1. ZrHf4CN4 [R3m, rhombohedral], ε_[1-100] = +2.4%, uniaxial: PBE volume per atom 12.1 Å³/atom
2. In3P2As [Imm2, orthorhombic]: PBEsol volume per atom 26.3 Å³/atom
3. TaSi3C2Ge2 [Cmm2]: r2SCAN volume per atom 15.6 Å³/atom
4. SrGeCO [P3m1]: r2SCAN volume per atom 19.1 Å³/atom
5. VLiNCl [P-6m2, hexagonal]: PBE+D3(BJ) volume per atom 11.3 Å³/atom
6. Ni2MnCo3Fe2 [Pmmm, orthorhombic]: PET-OMat-S (machine-learned potential) volume per atom 11.1 Å³/atom
7. MoZrSi4 [P2, monoclinic], (010) in-plane biaxial strain of -0.8%: PBEsol volume per atom 14.5 Å³/atom
8. ReNbB [Fmmm, orthorhombic]: PBEsol volume per atom 12.2 Å³/atom
9. AlLu2As3 [P-6m2, hexagonal]: PET-MAD-S 1.6 (machine-learned potential) volume per atom 21.8 Å³/atom
10. PtVSe4 [P2/m, monoclinic]: PBE+D3(BJ) volume per atom 20.0 Å³/atom
11. TiHfO4 [P-4m2, tetragonal]: PBE volume per atom 10.7 Å³/atom
12. orthorhombic NaBF4: r2SCAN volume per atom 11.6 Å³/atom; vs experiment: volume 12.11 Å³/atom (diffraction)
13. stage-1 RbC8: PET-OMAD-S (machine-learned potential) volume per atom 13.2 Å³/atom
14. HfTiSe4 [P-3m1], +1% uniaxial strain along [11-20]: rev-vdW-DF2 volume per atom 23.3 Å³/atom
15. Ca2SiN2Cl2 [C2/m], at 2 GPa: PBE volume per atom 19.4 Å³/atom
16. Ti5C2N3 [I4/mmm], -1% biaxial strain in the (110) plane: PET-MAD-S 1.6 (machine-learned potential) volume per atom 9.7 Å³/atom
17. GaSbSe3 [R3m], at 8 GPa: PET-MAD-S 1.6 (machine-learned potential) volume per atom 20.8 Å³/atom
18. La2AlNiO6 [P4/mmm], +1% biaxial strain in the (001) plane: SevenNet-0 (machine-learned potential) volume per atom 11.5 Å³/atom
19. Ga4TeSe2S [P3m1, trigonal], ε_[11-20] = -1%, uniaxial: SevenNet-l3i5+D3(BJ) (machine-learned potential) volume per atom 25.3 Å³/atom
20. Zr2GeO6 [Immm, orthorhombic]: PBEsol volume per atom 10.3 Å³/atom
21. In2NiCu2Ag3 [Amm2, orthorhombic]: PBEsol volume per atom 15.5 Å³/atom
22. MoWS3Se [P3m1, trigonal], (0001) in-plane biaxial strain of -1.5%: GFN1-xTB (tight binding) volume per atom 17.3 Å³/atom
23. α-Sn [Fd-3m], +1.5% uniaxial strain along [111]: GFN1-xTB (tight binding) volume per atom 34.6 Å³/atom; vs experiment: unstrained Sn (Fd-3m): volume 34.19 Å³/atom (diffraction)
24. Si4GeC3 [P-43m, cubic]: PBEsol volume per atom 12.7 Å³/atom
25. tetragonal TiPbO3, (110) in-plane biaxial strain of -1.5%: PBEsol volume per atom 12.3 Å³/atom; vs experiment: unstrained TiPbO3 (P4mm): volume 12.63 Å³/atom (diffraction)
26. In2AsSb [P3m1, trigonal]: LDA volume per atom 30.9 Å³/atom
27. Ti2LaNaSe6 [Amm2, orthorhombic]: PBEsol volume per atom 24.7 Å³/atom
28. Pt4CuAl10 [I4/mmm], +1.2% uniaxial strain along [110]: SevenNet-l3i5 (machine-learned potential) volume per atom 17.3 Å³/atom
29. Cd3SSeTe [P3m1, trigonal]: r2SCAN volume per atom 29.5 Å³/atom
30. Ge7C [Amm2, orthorhombic]: MACE-MPA-0 (machine-learned potential) volume per atom 20.2 Å³/atom
31. Sn2Ag [Fm-3m, cubic]: MS2 volume per atom 24.6 Å³/atom
32. PdLi2O2 [Immm, orthorhombic]: PBE volume per atom 10.6 Å³/atom; vs experiment: volume 10.41 Å³/atom (diffraction)